DFT results

With HSE06 with spin-orbit coupling, we obtain for PbSi3C4 in P-43m, cubic a theoretical band gap of 2.8 eV.

Calculations on Mg2ThTe4 in Pnma, orthorhombic with r²SCAN+rVV10 yield a net moment of 0.0 μB per atom.

With r²SCAN+rVV10, we obtain for ZrOSe in R-3m, rhombohedral a net moment of 0.0 μB per atom.

With RPA on RPBE's orbitals, for r²SCAN's lowest face, we obtain for Ru2AlSi in P4/mmm, tetragonal a surface energy by the RPA of 2.47 J/m².

With r2SCAN, we obtain for MoPt3 in C2/m, monoclinic a volume of 15 Å³ per atom.

With r2SCAN, we obtain for La2Tm3Ru2(100) in P-1, triclinic a work function of 2.6 eV.

With r2SCAN, we obtain for La2HgTiO6 in P21/c, monoclinic a density of 7.47 g/cm³, an energy above competing phases of 72 meV/atom and a cohesive energy of 5.96 eV/atom.

Calculations on Cs2KCu44Ag6 in P3, trigonal with r2SCAN yield a density of 7.01 g/cm³, an energy above competing phases of 36 meV/atom, a cohesive energy of 3.56 eV/atom and a states at Fermi level of 0.32 per eV per atom.

With r²SCAN+rVV10, we obtain for Li4Ca3Si2N6 in C2/m a theoretical band gap of 2.8 eV.

With r2SCAN, we obtain for Mg2SiO4 in Cmc21, orthorhombic a volume of 9 Å³ per atom. As measured, Mg2SiO4 (Pnma) has a volume of 10.37 Å³/atom (diffraction).

With r2SCAN, we obtain for the (3-11) face of TlDy15O23(O2) in P1, triclinic a surface energy of 1.0 J/m².

Calculations on Co2RhIr in R3m, rhombohedral with r2SCAN yield an energy of formation of 0.0 eV per atom.

Calculations on BaCa4O5 in I4/m, tetragonal with r2SCAN yield a density of 4.08 g/cm³, an energy above competing phases of 94 meV/atom and a cohesive energy of 5.49 eV/atom.

With band alignment (HSE06, as a correction to r²SCAN), we obtain for palmierite-type Sr3V2O8(10-11) (remark: about 1.4 eV more on a face of like energy; the crystal distorts in a learned potential) a limiting barrier from GaN by HSE06 at the most stable face of -0.40 eV.

Calculations on PrMgPt in P-62m, hexagonal with r2SCAN yield a shear modulus of 24 GPa and a Young's modulus of 67 GPa.

Calculations on LiFe5As4 in C2/m with r2SCAN yield an energy of formation of -0.2 eV per atom.

With r2SCAN, we obtain for Ag2InO2 in R-3m, rhombohedral a volume of 14 Å³ per atom.

With r2SCAN, we obtain for Ni7Pt2 in C2/m, monoclinic a density of 12.52 g/cm³, an energy above competing phases of 13 meV/atom, a cohesive energy of 4.95 eV/atom and a states at Fermi level of 0.84 per eV per atom.

Calculations on LiMgHf2B6 in P21/m with r2SCAN yield an energy of formation of -0.7 eV per atom.

With r2SCAN, we obtain for Cu15TaNb4S20 in P-4, tetragonal a density of 4.33 g/cm³, an energy above competing phases of 0 meV/atom and a cohesive energy of 4.48 eV/atom.

Calculations on Au2TlAl3 in R-3m, rhombohedral with r2SCAN yield a shear modulus of 20 GPa and a Young's modulus of 55 GPa.

Calculations on KTaSe2 in P63/mmc, hexagonal (elements: metals) with r²SCAN+rVV10 yield an energy of the cheapest swap of two unlike atoms of 6.81 eV.

With HSE06+D3, we obtain for KCl in Cmcm, orthorhombic a theoretical band gap of 6.5 eV. Experiment gives KCl (NaCl type, Fm-3m) a band gap of 8.5 eV.

Calculations on Bi4O5F2 in P21, monoclinic with r2SCAN yield an electronic permittivity by r2SCAN of 4.23.